Calculated properties

Within PBE, Sn2(BO3)Br (P-3c1, #165) is found to have a net magnetic moment of 0.00 μB per atom. NbMo2B6 (P6/mmm) was studied in r2SCAN, where its shear modulus equals 112.7 GPa and its Young's modulus equals 301 GPa. Within PBEsol+U+V (U and V by linear response), nickelous oxide (Fm-3m, #225) (element: Ni) is found to have a largest moment of an atom by PBEsol+U+V of 1.67 μB. Bi2HfO4Br2 (I4/mmm, #139) was studied in r²SCANh, where its calculated band gap equals 3.27 eV. Cr5Pt4Ge (P4/m, #83) was studied in PBE, where its volume equals 14.3 Å³ per atom. Within r2SCAN, K2AuBi (Cmcm) is found to have a formation energy of -0.53 eV per atom. Re5Os3Pd4 (R3m, #160) (without spin polarization) was studied in r2SCAN, where its density equals 18.31 g/cm³, its cohesive energy equals 6.58 eV/atom and its states at Fermi level equals 0.80 per eV per atom. Within r2SCAN, Pt(CN)2 (Cmmm, #65) is found to have a formation energy of 0.24 eV per atom. Within r²SCAN+D4, AgAuPS3 (C2, #5) is found to have a volume of 21.9 Å³ per atom. Within r2SCAN, Na3CaCoFe3O8 (P1, #1) is found to have a largest atomic moment of 3.52 μB, a magnetisation of 0.11 T and a lead of parallel spins over the best other order of -256 meV per magnetic atom. Eu2Cr5O10 (P-1, #2) was studied in r2SCAN (remark: the magnetic order is undecided), where its largest atomic moment equals 6.31 μB, its magnetisation equals 0.56 T, its size of the spin polarisation at Fermi level equals 100 % and its lead of parallel spins over the best other order equals -37 meV per magnetic atom. Within r²SCAN+rVV10, K3Zn2GaSb3 (P31m, #157) is found to have a net magnetic moment of 0.00 μB per atom. Measurements on Mn2In2O7 (Fd-3m) find a Curie-Weiss temperature of 155 K. Mn2In2O7 (Fd-3m) (transition: Curie) was studied in r²SCAN fit to orders, where its mean-field Curie temperature by the fit to orders equals 148 K, its Curie-Weiss temperature by the fit to orders equals 148 K, its magnon bandwidth by the fit to orders equals 34 meV and its spin-wave stiffness by the fit to orders equals 50 meV Å². Cs3AgI4 (P-421c) was studied in HSE06, where its calculated least direct gap equals 4.22 eV. Within r2SCAN, PbCd2Se4 (P-3m1, #164) is found to have a density of 5.74 g/cm³, an energy above competing phases of 195 meV/atom and a cohesive energy of 2.59 eV/atom. Within PBE, Na5Hg3 (Cmmm, #65) is found to have a formation energy of -0.20 eV per atom. Sc2Co6Zn11 (Cm, #8) was studied in PBEsol, where its largest atomic moment equals 1.43 μB, its magnetisation equals 0.27 T, its size of the spin polarisation at Fermi level equals 35 % and its lead of parallel spins over the best other order equals 41 meV per magnetic atom. In experiments on CaHCl (P4/nmm), the volume is 16.96 Å³/atom (diffraction). Within r²SCAN+rVV10, PbFCl-type calcium hydride chloride is found to have a volume of 16.4 Å³ per atom. Within r2SCAN, Sc2O2(SO4) (I-42m, #121) is found to have a density of 3.73 g/cm³, an energy above competing phases of 94 meV/atom and a cohesive energy of 5.87 eV/atom. Experimentally, BaPdF4 (I4/mcm) has a density of 5.17 g/cm³ (KBrF4 type, pycnometry). Within r2SCAN, BaPdF4 (I4/mcm, #140) is found to have a density of 5.11 g/cm³, an energy above competing phases of -9 meV/atom and a cohesive energy of 4.43 eV/atom. K2LiAlAs2 (Ibam, #72) was studied in r2SCAN, where its volume equals 24.8 Å³ per atom. Within r²SCAN+rVV10, Ta5C4S (R-3m) is found to have a volume of 12.6 Å³ per atom. Rb3Nd2Ag3O6 (R-3, #148) was studied in r2SCAN, where its volume equals 21.5 Å³ per atom. TlCu2VO4 (P-421c, #114) was studied in r2SCAN, where its density equals 5.78 g/cm³ and its cohesive energy equals 4.72 eV/atom. Rb2K2RhO4 (C2/m, #12) was studied in r2SCAN, where its net magnetic moment equals 0.00 μB per atom. Cs4Fe3O6(O2)3 (P-1, #2) was studied in r²SCAN+U, where its volume equals 19.9 Å³ per atom. LiVMoO6 (Ama2, #40) was studied in PBE, where its formation energy equals -2.17 eV per atom. Within the Hubbard-I limit (on PBEsol, with multiplets scaled to measurement), SmZn2Al2 (I4/mmm, #139) is found to have a height of the empty 4f level above the Fermi level of 1.16 eV and a valence of the lanthanide in the Hubbard-I limit of 3. ordered Mg0.8Cd0.2S (I4/mmm, #139) was studied in HSEsol, where its calculated band gap equals 2.18 eV. Li2BaSnSe4 (I-42m, #121) was studied in PBE, where its density equals 4.39 g/cm³, its energy above competing phases equals -29 meV/atom and its cohesive energy equals 3.53 eV/atom. LiZrPtZn (F-43m) was studied in PBEsol, where its calculated band gap equals 0.00 eV. Within r²SCAN+rVV10, Na2PdSe2 (P21/c, #14) is found to have a formation energy of -0.85 eV per atom.